DFT results

compound  space group  functional  remark  electron effective mass m* [mₑ]  observed
monoclinic GaSbO₄ (gallium antimonate)  C2/m  r²SCAN  -  0.26  -
CsKRb2Te2  P-3m1  GGA-PBEsol  -  0.22  -
HfSnS4  I-4  GGA-PBEsol  -  0.61  -
CdInAsS  R3m  r2SCAN+D4  -  0.06  -
Cs2KCo3Se6  C2/m  PBEsol+U  doubtful  0.35  -
HgZnSe2  I-42d  MS2  -  0.04  -
trigonal sodium lithium tantalum sulfide NaLiTa₂S₄  P3̄m1  SCAN  -  0.52  -
tetragonal yttrium indium nitride YInN₂  I4̄2d  r²SCAN  -  0.38  -
tetragonal Al₄P₂AsSb  I4̄  LDA  doubtful  0.26  -
trigonal Hf₃S₄Se₂  P3m1  r2SCAN+D3(BJ)  -  0.60  -
chalcopyrite BeGeN₂  -  r²SCAN  -  0.37  -
tetragonal rubidium indium iodide RbIn₄I₅  I4/m  GGA-PBEsol  -  0.36  -
tetragonal CdGa₂S₄ (cadmium thiogallate)  P4̄2m  N12  -  0.23  CdGa2S4 (I-4): electron mass = 0.19 m_e (single crystal, in the basal plane, 10 K, analysis of measured exciton spectra)
rhombohedral NbZnLaPbO₆  R3  HSE06  doubtful  1.18  -
tetragonal AlNaSiSe₄  I4̄  AM05  -  0.80  -
orthorhombic barium molybdenum oxide BaMo₂O₄  Imma  WC  doubtful  0.98  -